Simulation summary

We ran r²SCAN on Hg<sub>4</sub>Se<sub>2</sub>Te<sub>3</sub>Zn (I-4m2) (under biaxial strain of -1% in the (001) plane) and found that its mean atomic volume is 31.5 Å³ per atom. We ran r²SCAN+D3(BJ)-ATM on Ca<sub>6</sub>Cl<sub>6</sub>O<sub>2</sub>S (P-31m) and found that its mean atomic volume is 22.6 Å³ per atom. We ran r²SCAN+rVV10 on Ge<sub>2</sub>Mg<sub>2</sub>SeTe<sub>3</sub> (P3m1) and found that its mean atomic volume is 32.2 Å³ per atom. When VS2 (P-6m2) is calculated with rev-vdW-DF2, the mean atomic volume is 17.5 Å³ per atom. When xenon (Xe) (Fm-3m) is calculated with r²SCAN+D3(BJ), the mean atomic volume is 61.2 Å³ per atom. When LiAgCu4Ga2S8 (Amm2) is calculated with CHGNet 0.3.0 (machine-learned potential), the mean atomic volume is 19.3 Å³ per atom. When C4N5S3 (P-1) (at 1 GPa) is calculated with rVV10, the mean atomic volume is 12.9 Å³ per atom. As measured, C4N5S3 (P-1) at ambient pressure has a volume of 14.26 Å³/atom (293 K, diffraction). When S<sub>3</sub>SeSnV (Ima2) (under biaxial strain of -1% in the (001) plane) is calculated with r²SCAN, the mean atomic volume is 22.0 Å³ per atom. When AsBaBiO<sub>6</sub> (P312) is calculated with r²SCAN, the mean atomic volume is 15.5 Å³ per atom. We ran HSE06 on Pt<sub>3</sub>V (P6<sub>3</sub>/mmc) (FM state) and found that its mean atomic volume is 14.7 Å³ per atom. In experiments on Pt3V (Pm-3m), the volume is 14.49 Å³/atom (diffraction). When Ag<sub>4</sub>EuSn (F-43m) is calculated with PET-OMat-S (machine-learned potential), the mean atomic volume is 21.8 Å³ per atom. We ran HSE06 on Sn2LaPt (Cmcm) and found that its mean atomic volume is 24.4 Å³ per atom.